When Ni3PdPt4Pb4 [I4mm] (-1.5% biaxial strain in the (100) plane) is calculated with PET-OMat-S (machine-learned potential), the energy relative to the unstrained cell is 1.970 meV/atom and the mean in-plane stress, positive in tension is -1.398 GPa.
When tetragonal Pb2HfSe4 [I4/mmm] is calculated with r²SCAN (remark: doubtful), the mean electron mass is 0.25 electron masses.
When monoclinic Ce2IrGe [P2_1/m] is calculated with rMS-RPBEl, the net moment is 0.26 μB per atom.
We ran HSE06+D3 on As4SO7 [P-1] and found that its volume is 17.5 Å³ per atom.
We ran HSE06+D3 on tetragonal CO2 [P4_2/mnm] and found that its elastic constant C33 is 10.82 GPa, its elastic constant C44 is 6.39 GPa and its Poisson's ratio (Hill average) is 0.296. Measurements on CO2 (Pa-3) find a Poisson's ratio of 0.26 (80 K).
When Pt3Cu5 [I-4m2] is calculated with PET-OMat-S (machine-learned potential), the elastic constant C44 is 83.10 GPa, the Poisson's ratio (Hill average) is 0.356, the longitudinal speed of sound in a polycrystal is 4.269 km/s, the transverse speed of sound in a polycrystal is 2.020 km/s and the elastic Debye temperature is 285.3 K.
We ran GFN1-xTB (tight binding) on cubic W4PdGaS8 [F-43m] and found that its shear modulus (Hill average) is 12.94 GPa, its Young's modulus (Hill average) is 37.40 GPa, its elastic constant C11 is 127.5 GPa, its elastic constant C12 is 106.7 GPa, its elastic constant C44 is 14.99 GPa and its Poisson's ratio (Hill average) is 0.445.
We ran vdW-DF-cx on rhombohedral V2AlC [R-3m] and found that its density of states within about 0.2 eV of the Fermi level is 0.843 states/eV per atom and its mean Fermi velocity is 2.440 10⁵ m/s.
When cubic Ag2IrBr6 [Fm-3m] (keeping the K2IrBr6 lattice) is calculated with LDA, the density of states within about 0.2 eV of the Fermi level is 0.791 states/eV per atom.
When monoclinic La2C2P4ClF [Pm] is calculated with PET-MAD-S 1.6 (machine-learned potential) (remark: doubtful: it relaxed to a cell whose proportions differ from the given one's by over 8%), the energy of formation is -0.96 eV per atom.
We ran GGA-PBEsol on trigonal MnFe3Al2 [P-3m1] (remark: doubtful) and found that its volume is 11.1 Å³ per atom.
When tetragonal YBiS [P4/nmm] is calculated with rev-vdW-DF2, the energy of formation is -1.34 eV per atom.